compound; space group; case; functional; remark; magnetic moment [Bohr magnetons per atom]; lab value
nickel trifluoride; No. 221; on the lattice of TiF3; optB88-vdW; doubtful; 0.37; -
FOTb; No. 129; -; PBEsol; -; 2.00; -
L12 CrNi3; -; -; AM05; -; 0.53; -
CsNdS2; No. 194; -1.5% biaxial strain in the (0001) plane; r²SCAN; -; 0.75; -
BiNd2O2; No. 139; -; PBEsol+SOC; -; 1.21; -
Cu3Au-type Pt3V; -; -; r2SCAN+SOC; doubtful; 0.34; saturation moment per atom 0.025 μB (4.2 K, high-field magnetization to 150 kOe)
Al3Fe5Mn; No. 42; -; PBEsol; doubtful; 0.16; -
CoFe2Ge; No. 12; -; LDA; -; 1.30; CoFe2Ge (F-43m): saturation moment per atom 1.35 μB (polycrystal, 5 K, SQUID magnetometry at 5 T)
V2SSe2Te; P3m1; -; r2SCAN+rVV10; -; 0.40; -
ErMn2Si2; No. 139; -; MVS; -; 1.57; -
FeTa2Zn3; No. 166; on the lattice of Zr2FeZn3; r²SCAN; -; 0.00; -
LaNaO4V; No. 129; -0.75% uniaxial strain along [001]; HSE06; not the ground state; 0.14; -
hexagonal iron germanide; -; -; rev-vdW-DF2; -; 0.69; FeGe (cubic B20, P213): saturation moment per atom 0.5 μB
CoLuOP; No. 129; -0.75% biaxial strain in the (001) plane; LDA; -; 0.10; -
C2CoN2S2; No. 12; at 2 GPa; N12; -; 0.14; -
Co3RhZn4; No. 123; on the lattice of RhPt3Zn4; PBEsol; -; 0.33; -
FeMn2Sn; No. 216; -; PBEsol+SOC; -; 1.99; FeMn2Sn (alloy, P63/mmc): saturation moment per atom 1.045 μB (5 K, neutron powder diffraction)
VPd2Pt; P4/mmm; -; LDA; -; 0.29; -
CuNi2Pt; No. 123; -; r2SCAN+rVV10; -; 0.41; -
Fe4Ga3; No. 139; on the lattice of Fe4Al3; PBEsol; -; 1.15; -
Cu3GaHf2; No. 166; -; LDA; -; 0.00; -
Br6MoNa2; No. 148; -3% uniaxial strain along [11-20]; SOGGA; -; 0.22; -
AuRh3; No. 221; -; LDA (VWN); -; 0.00; -
F4Tl2V; No. 139; +2.4% biaxial strain in the (001) plane; rMS-RPBEl; -; 0.43; -